DFT results

Experiment gives MgO (Fm-3m) a band gap of 7.7 eV (approximate). Within DFT (PBE), B1 MgO is found to have a theoretical band gap of 4.75 eV.
CsKO (space group F4̄3m) (+0.8% biaxial strain in the (111) plane) was studied in PBE0, where its theoretical band gap equals 3.87 eV.
Fe₂Ge (space group P6₃/mmc) was studied in BLYP, where its theoretical band gap equals 0.00 eV.
Cd₄Mg₂Se₃Te₃ (space group P3m1) was studied in HSE03, where its theoretical band gap equals 1.17 eV.
CdSeTeZn (space group P3m1) was studied in B3PW91, where its theoretical band gap equals 0.96 eV.
AlILiP (space group R3m) was studied in DFT-LDA, where its theoretical band gap equals 0.00 eV.
Within HSE06 hybrid DFT, PbHg2ZnTe4 (space group Pmm2) is found to have a theoretical band gap of 0.65 eV.
Measurements on unstrained SnSb (alloy, R-3m) find a band gap of 0 eV (metallic, no gap). Within DFT (PBEsol), rock-salt SnSb (space group Fm-3m) (+0.8% biaxial strain in the (001) plane) is found to have a theoretical band gap of 0.00 eV.
Within HSE06 hybrid DFT, PtS₂Se₂Zr (space group P2/m) is found to have a theoretical band gap of 0.95 eV.
Within HSE06@PBE, In₆O₁₂W (space group R3̄) (+1% uniaxial strain along [1-100], other dimensions held) is found to have a theoretical band gap of 3.49 eV.
In the lab, unstrained HfO2 (phase not stated) shows a band gap of 5.6 eV. HfO2 (space group P42/nmc) (+1.5% shear strain between [001] and [100]) was studied in DFT (PBEsol), where its theoretical band gap equals 4.59 eV.
Experimentally, BaO3Ti (P4mm) has a band gap of 3.2 eV (undoped). Within DFT (PBEsol), rhombohedral BaO₃Ti (space group R3m) is found to have a theoretical band gap of 2.28 eV.
α-AlLiO₂ (space group R3̄m) (-1.5% uniaxial strain along [0001], other dimensions held) was studied in GW (G0W0 from PBE), where its theoretical band gap equals 9.03 eV.
SiH (space group P-3m1) was studied in DFT-LDA, where its theoretical band gap equals 1.76 eV.
Within HSE06@PBE, SnGeSSe (space group Pm) (+1.5% shear strain between [010] and [100]) is found to have a theoretical band gap of 0.96 eV.
Co₂PdPt (space group Pmmm) (-0.75% biaxial strain in the (001) plane) was studied in DFT (PBEsol), where its theoretical band gap equals 0.00 eV.